Calculations on P at the Si position (P_{Si}) (site 3 of 3) in barium disilicide (space group Pnma, No. 62) (1 out of 16) with GGA-PBEsol yield a lattice parameter a of 8.828 Å, a b of 6.633 Å, a unit cell dimension c of 11.40 Å, a mean dopant–neighbour distance over the 3 closest atoms of 2.338 Å and a per-atom volume change ΔV/V_0 of -0.787 %.
Calculations on In2Al3As5 (space group R3m) with LDA yield a lattice parameter a of 4.101 Å and a unit cell dimension c of 50.30 Å.
Calculations on MoTaSe3Te (space group P3m1, No. 156) with rev-vdW-DF2 yield a lattice parameter a of 3.433 Å and a unit cell dimension c of 13.27 Å.
With GGA-PBEsol, we obtain for Mg at the Al position (Mg_{Al}) (6-fold site) in Al4GeO8 (space group C2/m, No. 12) (1 out of 8) a lattice parameter a of 11.81 Å, a b of 2.956 Å, a unit cell dimension c of 9.215 Å, a mean dopant–neighbour distance over the 6 closest atoms of 2.044 Å and a per-atom volume change ΔV/V_0 of 2.296 %.
Calculations on MgCdAsCl (space group P3m1) with r²SCAN yield a lattice parameter a of 4.407 Å, a unit cell dimension c of 6.667 Å, a ρ of 3.659 g/cc, a mean distance to the closest neighbouring atom of 2.544 Å and a shortest interatomic distance d_min of 2.495 Å.
Calculations on PdNiGe2 (space group Pmc21) with GGA-PBEsol yield a lattice parameter a of 3.457 Å, a b of 6.009 Å, a unit cell dimension c of 5.565 Å, a ρ of 8.916 g/cc, a mean distance to the closest neighbouring atom of 2.392 Å and a shortest interatomic distance d_min of 2.364 Å.
Calculations on As substituting for S (next to 3 Ge and 3 Sc) in Sc2Ge2S5 (space group P-3m1) (1 in 20) with rev-vdW-DF2 yield a lattice parameter a of 3.751 Å, a unit cell dimension c of 15.24 Å, a mean dopant–neighbour distance over the 6 closest atoms of 2.707 Å and a per-atom volume change ΔV/V_0 of -0.141 %.
Calculations on N at the C position (N_{C}) in Si3C (space group Pmn2_1, No. 31) (1 out of 8) with GGA-PBEsol yield a lattice parameter a of 3.378 Å, a b of 5.748 Å, a unit cell dimension c of 6.014 Å, a mean dopant–neighbour distance over the 4 closest atoms of 1.937 Å and a per-atom volume change ΔV/V_0 of -0.318 %.
Experimentally, Pd3La (Pm-3m) has a = 4.228 Å (diffraction). Calculations on AuCu3-type Pd3La with r²SCAN yield a lattice parameter a of 4.203 Å.
Calculations on Zr3HfO8 (space group I-42m, No. 121) with GGA-PBE yield a lattice parameter a of 5.115 Å and a unit cell dimension c of 10.54 Å.
Experiment gives GaPd2 (Pnma) a = 5.483, b = 4.056, c = 7.786 Å (295 K, diffraction, on the paper's own axes). Calculations on GaPd2 (space group Pnma, No. 62) with GGA-PBE yield a lattice parameter a of 5.582 Å, a b of 4.101 Å, a unit cell dimension c of 7.888 Å, a ρ of 10.39 g/cc, a mean distance to the closest neighbouring atom of 2.581 Å and a shortest interatomic distance d_min of 2.574 Å.
With PBE+D3(BJ), we obtain for In2SeS (space group P6_3mc, No. 186) a lattice parameter a of 3.951 Å, a unit cell dimension c of 16.44 Å, a ρ of 5.091 g/cc, a mean distance to the closest neighbouring atom of 2.595 Å and a mean interlayer d-spacing of 8.220 Å.
With GGA-PBEsol, we obtain for Al5AsSb4 (space group R3m, No. 160) a lattice parameter a of 4.295 Å, a unit cell dimension c of 52.61 Å, a ρ of 4.130 g/cc, a mean distance to the closest neighbouring atom of 2.604 Å and a shortest interatomic distance d_min of 2.470 Å.
With GGA-PBEsol, we obtain for CuPt-ordered InAlP2 (space group R3m) a lattice parameter a of 4.010 Å and a unit cell dimension c of 19.66 Å.
With GGA-PBEsol, we obtain for Bi at the Mg position (Bi_{Mg}) (site 2 of 2) in ZnCdMg2O4 (space group Pm, No. 6) (dopant: Bi, 12.5%) a lattice parameter a of 5.357 Å, a b of 3.381 Å, a unit cell dimension c of 5.924 Å, a mean dopant–neighbour distance over the 4 closest atoms of 2.260 Å and a per-atom volume change ΔV/V_0 of 4.020 %.
Calculations on Ga2In3PAs4 (space group Cm, No. 8) with GGA-PBEsol yield a lattice parameter a of 7.197 Å, a b of 4.158 Å and a unit cell dimension c of 17.20 Å.